Task: estimate the rVV10 result for Ti2S3Se (Pm).
Answer: ΔH_f -1.4 eV/atom

Task: estimate the HSE06 result for Rh2In2Sn (P-3m1).
Answer: ΔH_f -0.6 eV/atom

Task: estimate the AM05 result for dicobalt silicide (P-62m).
Answer: ΔH_f -0.4 eV/atom
As measured, Co2Si (Pnma) has a formation enthalpy of -123 kJ/mol (give or take 0.021, at 298 K, by Knudsen effusion mass spectrometry).

Q: What does AM05 give for CsTl2NbSe4 (I-42m)?
A: The ΔH_f is -0.7 eV/atom.

Q: What does AM05 give for Mg2BeHgS4 (R3m) (remark: doubtful: it includes the strain energy of another functional's geometry)?
A: The ΔH_f is -0.8 eV/atom.

Q: What does LDA give for CaPtWO6 (P312)?
A: The ΔH_f is -2.2 eV/atom.

Q: What does HSE06 give for Mg4Pb2Se5S (C2/m)?
A: The ΔH_f is -1.1 eV/atom.

Task: estimate the AM05 result for TiIrRhSn (I-4m2).
Answer: ΔH_f -0.7 eV/atom

Q: What does PET-OMat-S+D3(BJ) (machine-learned potential) give for AlInS3 (Cc)?
A: The ΔH_f is -0.9 eV/atom.

Task: estimate the SOGGA result for CdBe2STe2 (C222).
Answer: ΔH_f -0.2 eV/atom

Task: estimate the MS-PBEl result for Rb2MnI5Br (I4mm).
Answer: ΔH_f -1.0 eV/atom

Task: estimate the HSE06 result for RbCsAg3AuAs2 (Cm).
Answer: ΔH_f -0.3 eV/atom

Q: What does PBEsol give for Hf6Al3C2N (C2/m)?
A: The ΔH_f is -0.8 eV/atom.

Q: What does PBEsol give for Mn4Rh4Bi3Sb (P-43m)?
A: The ΔH_f is 0.0 eV/atom.

Task: estimate the PBEsol+D3 result for Ca2InCuP2 (P-6m2).
Answer: ΔH_f -0.6 eV/atom

Q: What does HSE06 give for NiPd4Al5 (P4/mmm) (remark: doubtful: it includes the strain energy of another functional's geometry)?
A: The ΔH_f is -1.0 eV/atom.

Task: estimate the r²SCAN result for Cd2SnZn2Te5 (Imm2).
Answer: ΔH_f -0.4 eV/atom

Task: estimate the r²SCAN result for Sc2NaCuO4 (R-3m) (1 + 1 superlattice).
Answer: ΔH_f -2.7 eV/atom

Task: estimate the PBEsol+D3(BJ) result for AgNaSn2I6 (R3) (remark: doubtful: it includes the strain energy of another functional's geometry).
Answer: ΔH_f -0.9 eV/atom

Task: estimate the OFR2 result for orthorhombic platinum silicide.
Answer: ΔH_f -0.7 eV/atom
Measurements on it find a formation enthalpy of -120 kJ/mol, or -0.62 eV/atom (298.15 K).

Task: estimate the HSE06 result for Rb2Ra2S3 (C2/m).
Answer: ΔH_f -1.6 eV/atom

Task: estimate the r²SCAN result for Sc2CF2 (P-3m1).
Answer: ΔH_f -2.7 eV/atom

Task: estimate the LDA result for In2STe2 (Imm2) (remark: doubtful: it includes the strain energy of another functional's geometry).
Answer: ΔH_f -0.3 eV/atom

Q: What does vdW-DF3-opt2 give for ZrCu3S4 (I-42m)?
A: The ΔH_f is -0.7 eV/atom.

Q: What does SevenNet-l3i5 (machine-learned potential) give for W2RuPt (I4/mmm)?
A: The ΔH_f is -0.1 eV/atom.

Task: estimate the PBEsol result for lanthanum diantimonide (P21/c).
Answer: ΔH_f -0.9 eV/atom
Measurements on LaSb2 (Cmce) find a formation enthalpy of -276 kJ/mol (300 K, direct-reaction isoperibol calorimetry).

Task: estimate the WC result for Ga2B2NAs3 (Cm) (remark: doubtful: it includes the strain energy of another functional's geometry).
Answer: ΔH_f 0.1 eV/atom

Q: What does vdW-DF3-opt2 give for Cu2Ga2S3Se (R3m) (remark: doubtful: it includes the strain energy of another functional's geometry)?
A: The ΔH_f is -0.3 eV/atom.

Q: What does r²SCAN give for LaPdPt4 (Cmmm)?
A: The ΔH_f is -0.8 eV/atom.

Task: estimate the PBEsol result for Cd2YBiO6 (R3).
Answer: ΔH_f -1.7 eV/atom

Task: estimate the BLYP result for ordered Cd0.6Zn0.4S (I-4m2) (remark: doubtful: it includes the strain energy of another functional's geometry).
Answer: ΔH_f -0.7 eV/atom

Task: estimate the MS2 result for La2AuZnSi2 (P-6m2) (remark: doubtful: it includes the strain energy of another functional's geometry).
Answer: ΔH_f -0.7 eV/atom